Q: What does HSEsol give for orthoferrite TbFeO3 (remark: 4f levels left out)?
A: The theoretical Eg (direct) is 3.51 eV.

Task: estimate the revPBE+D3 result for tetragonal BaO2 (I4/mmm).
Answer: cell parameter a 3.820 Å and lattice parameter c 6.895 Å
Measurements on BaO2 (I4/mmm) find a = 3.78 Å (diffraction).

Task: estimate the MS2 result for rock-salt potassium chloride (Fm-3m) (remark: without LO-TO splitting).
Answer: maximum zone-center phonon frequency (no LO-TO splitting) 141 1/cm
In experiments on it, the highest zone-centre phonon is 145.4 cm⁻¹.

Q: What does DFT (PBE) give for CeS (Fm-3m)?
A: The formation energy per atom is -2.06 eV per atom.
Measurements on CeS (Fm-3m) find a formation enthalpy of -459.4 kJ/mol (298 K).

Task: estimate the optB86b-vdW result for tetragonal Mn3O8Ta2 (I41/a).
Answer: cell parameter a 11.230 Å and lattice parameter c 9.799 Å
As measured, it has a = 11.273 Å (tetragonal anion-deficient fluorite-related, 300 K, powder neutron diffraction).

Q: What does vdW-DF2 give for cubic P12PrRu4 (Im-3)?
A: The K0 is 122 GPa.
In experiments on it, the bulk modulus is 207 GPa (give or take 12, at room temperature, by x-ray diffraction under pressure, on a powder).

Task: estimate the rev-vdW-DF2 result for monoclinic B2O10Pb4S (P21/c).
Answer: formation energy per atom -1.75 eV per atom

Q: What does rVV10 give for ErPdBi (F-43m)?
A: The K0 is 80 GPa.

Task: estimate the rVV10 result for KDP-type ammonium dihydrogen arsenate.
Answer: volume 9.4 Å³ per atom
Measurements on NH6AsO4 (I-42d) find a volume of 9.53 Å³/atom (diffraction).

Q: What does MS2 give for trigonal AgSe2Tl (P-31m)?
A: The magnetic moment is 0.00 μB/atom.

Task: estimate the LAK result for wulfenite (lead molybdate) (I41/a).
Answer: cell parameter a 5.511 Å and lattice parameter c 12.254 Å
In experiments on it, a = 5.431, c = 12.107 Å (scheelite type).

Task: estimate the MS2 result for orthorhombic F2S3SnSr2 (Pnma).
Answer: theoretical bandgap 2.38 eV
Experimentally, F2S3SnSr2 (orthorhombic) has a band gap of 3.06 eV.

Task: estimate the optB86b-vdW result for TiCl4 (P21/c).
Answer: cell parameter a 9.602 Å, cell parameter along the b axis 6.439 Å, lattice parameter c 9.618 Å and lattice angle β 102.09 degrees

Task: estimate the PBE+U result for cubic Cr2Se4Zn (Fd-3m).
Answer: spin moment per Cr atom 3.11 μB
In the lab, Cr2Se4Zn (Fd-3m) shows an ordered moment of 3.04 μB (for Cr, 1.5 K, powder neutron diffraction).

Q: What does RPBE give for pyrite-type manganese diselenide (Pa-3) (remark: in its own antiferromagnetic order)?
A: The magnetic moment is 0.00 μB/atom.
Measurements on MnSe2 (P-3m1) find a saturation moment per atom of 1.3 μB (monolayer, film, approximate, MBE-grown on GaSe-seeded GaAs).

Task: estimate the revPBE result for α′-gallium(III) sulfide (Cc).
Answer: maximum Gamma-point phonon wavenumber with the LO-TO correction 405 1/cm
In the lab, Ga2S3 (γ, F-43m) shows a zone-centre LO phonon of 10.8 THz (298 K, infrared reflectivity).

Q: What does DFT-LDA give for delafossite LaCuO2 (R-3m)?
A: The maximum Gamma-point phonon wavenumber with the LO-TO correction is 723 1/cm.

Task: estimate the PBE0 result for A15 Nb3Sn (Pm-3n).
Answer: formation energy per atom -0.28 eV per atom
Experiment gives NbSn0.3333 (alloy, Pm-3n) a formation enthalpy of -21.59 kJ/mol (298 K, Knudsen effusion mass spectrometry at high temperature).

Q: What does vdW-DF-cx give for wurtz-stannite CdGeLi2S4?
A: The formation energy per atom is -0.88 eV per atom.

Task: estimate the r2SCAN-L result for tetragonal magnesium fluoride.
Answer: cell parameter a 4.617 Å and lattice parameter c 3.042 Å
Experimentally, MgF2 (P42/mnm) has a = 4.621 Å (tetragonal).

Q: What does optB86b-vdW give for A15 Nb3Pb (Pm-3n)?
A: The volume is 19.0 Å³ per atom.
When it is measured, the volume is 18.96 Å³/atom (diffraction).

Q: What does optB88-vdW give for CuV2S4 (Fd-3m)?
A: The spin moment per Cu atom is 0.00 μB and the spin moment per V atom is 1.16 μB.

Task: estimate the HSE06 hybrid DFT result for CuInTe2 (I-42d) (on the r2SCAN+rVV10 structure).
Answer: theoretical bandgap 1.02 eV
Experimentally, it has a band gap of 1.06 eV.

Task: estimate the r2SCAN meta-GGA result for ZnMn2O4 (I41/amd).
Answer: cell parameter a 5.699 Å and lattice parameter c 9.264 Å
When it is measured, a = 5.75, c = 9.17 Å (hetaerolite).

Task: estimate the DFT (PBE) result for argyrodite Ag8GeS6 (remark: it relaxed far from the starting structure).
Answer: formation energy per atom -0.14 eV per atom
Experiment gives it a formation enthalpy of -310 kJ/mol (298 K, EMF).

Q: What does r2SCAN+D4 give for cubic Be3Mn4O12SSi3 (P-43n)?
A: The K0 is 124 GPa.
In the lab, Be3Mn4O12SSi3 (P-43n) shows a bulk modulus of 111 GPa (helvite, single crystal, single-crystal compression).

Task: estimate the DFT (PBEsol) result for Be2SiO4 (R-3).
Answer: isotropic modulus of rigidity 95.2 GPa, effective isotropic Young modulus Y 243 GPa, Poisson's ratio (polycrystalline average) 0.278, stiffness matrix element C11 314 GPa, stiffness matrix element C12 136 GPa and stiffness matrix element C13 90.3 GPa
Experimentally, it has a shear modulus of 98.9 GPa (phenacite, single crystal, 298 K, isotropic average), a C11 of 341.9 GPa (phenacite, single crystal, 298 K), a C12 of 148 GPa and a C13 of 136 GPa.

Q: What does HSE06 hybrid DFT give for orthorhombic C2CeNi (Amm2)?
A: The formation energy per atom is -0.33 eV per atom.

Task: estimate the rVV10 result for orthorhombic C2CoLu (Amm2).
Answer: formation energy per atom -0.30 eV per atom

Task: estimate the rev-vdW-DF2 result for cubic AuGa2 (Fm-3m).
Answer: cell parameter a 6.183 Å
Experimentally, AuGa2 (Fm-3m) has a = 6.075 Å (fluorite type).

Q: What does HSE06 hybrid DFT give for tetragonal spinel lithium zinc niobate?
A: The theoretical Eg (direct) is 4.78 eV.

Q: What does B3LYP give for trigonal cesium antimony chloride (P321)?
A: The volume is 37.8 Å³ per atom.
In the lab, Cs3Sb2Cl9 (P321) shows a volume of 33.68 Å³/atom (diffraction).